DFT results

DFT-PBEsol predicts that Al2Ni (C2/m, No. 12) has a volume of 13.2 Å³ per atom.

Measurements on CSTi2 (P63/mmc) find a volume of 12.49 Å³/atom (diffraction). DFT-r2SCAN predicts that CSTi2 MAX phase has a volume of 12.5 Å³ per atom.